{"compound": "AlLu2ScO6", "space_group": "C2/m", "method": "WC", "theoretical Eg (direct) [eV]": 3.837}
{"compound": "NiTe", "space_group": "R3m", "method": "HSEsol", "atomic volume [A^3/atom]": 18.2, "lab value": "NiTe (P63/mmc): volume = 18.15 Å³/atom (diffraction)"}
{"compound": "Cd4TeSe3", "space_group": "Pm-3m", "method": "r²SCAN", "atomic volume [A^3/atom]": 24.3}
{"compound": "InP", "space_group": "P-6m2", "method": "GFN1-xTB (tight binding)", "ΔE relative to the ZB phase [meV atom⁻¹]": 170.6}